First-principles data

1. KBiSe2 in R-3m: MS2 average volume per atom 30.1 Å3/atom [measured: volume 30.22 Å³/atom (298 K, diffraction)]
2. SnGeS3 in P21/c: RPBE (remark: it relaxed far from the starting structure) average volume per atom 35.3 Å3/atom [measured: volume 24.47 Å³/atom (diffraction)]
3. BaV2O5(SeO3) in Pnma: DFT (PBEsol) average volume per atom 13.9 Å3/atom [measured: volume 14.02 Å³/atom (296 K, diffraction)]
4. KY(TeO3)2 in Pnma, #62: r²SCAN+rVV10 average volume per atom 16.9 Å3/atom [measured: volume 17.39 Å³/atom (298 K, diffraction)]
5. FeBr2 in P-3m1, #164: r²SCAN+D4 average volume per atom 25.3 Å3/atom [measured: volume 25.63 Å³/atom (293 K, diffraction)]
6. chalcopyrite AgGaSe2 in I-42d, #122: HSE06 hybrid DFT average volume per atom 25.1 Å3/atom [measured: volume 24.26 Å³/atom (diffraction)]
7. CdI2-type GeI2 in P-3m1, #164: MS2 average volume per atom 37.3 Å3/atom [measured: GeI2 (P-6m2): volume 32.94 Å³/atom (diffraction)]
8. K2Mg(CO3)2 in R-3m, #166: RPBE average volume per atom 13.7 Å3/atom
9. CaTaO2N in Pmc21, #26: r²SCAN+rVV10 average volume per atom 12.2 Å3/atom
10. Ba2ZnV2O8 in P21/c, #14: B3LYP average volume per atom 16.0 Å3/atom [measured: volume 15.12 Å³/atom (diffraction)]
11. C15 ZrZn2 in Fd-3m, #227: optB88-vdW average volume per atom 16.7 Å3/atom [measured: volume 16.86 Å³/atom (diffraction)]
12. double perovskite Cs2TlAgBr6: BEEF-vdW average volume per atom 37.7 Å3/atom
13. rocksalt NaF in Fm-3m, #225: r²SCAN+D4 average volume per atom 12.1 Å3/atom [measured: volume 12.44 Å³/atom (303 K, diffraction)]
14. Mg10Si3O14(OH)4 in Pnn2: r²SCAN0 average volume per atom 8.7 Å3/atom [measured: volume 8.94 Å³/atom (diffraction)]
15. gamma′-Ni3Al in Pm-3m, #221: BLYP average volume per atom 11.8 Å3/atom
16. olivine-type Tm2ZnS4: optB88-vdW average volume per atom 23.2 Å3/atom [measured: volume 23.21 Å³/atom (diffraction)]
17. YNi2B2C in I4/mmm, #139: PBE0 average volume per atom 10.6 Å3/atom
18. LaAuSb2 in P4/nmm, #129: r²SCAN+D4 average volume per atom 26.2 Å3/atom [measured: volume 25.66 Å³/atom (diffraction)]
19. EuB6 in Pm-3m, #221: r²SCAN0 average volume per atom 10.3 Å3/atom [measured: volume 10.51 Å³/atom (diffraction)]
20. NaCl-type CeS: r²SCAN+D4 average volume per atom 24.2 Å3/atom [measured: volume 24.11 Å³/atom (diffraction)]
21. CoTiO3 in R-3, #148: rVV10 average volume per atom 10.5 Å3/atom [measured: volume 10.31 Å³/atom (diffraction)]
22. CdCl2-type CoCl2 in R-3m, #166: vdW-DF2 average volume per atom 22.6 Å3/atom [measured: volume 21.09 Å³/atom (diffraction)]
23. Nd2Te3 in Pnma, #62: r²SCAN+rVV10 average volume per atom 32.5 Å3/atom [measured: volume 31.72 Å³/atom (153 K, diffraction)]
24. tetragonal Nb5Ge3: HSE06 hybrid DFT average volume per atom 16.5 Å3/atom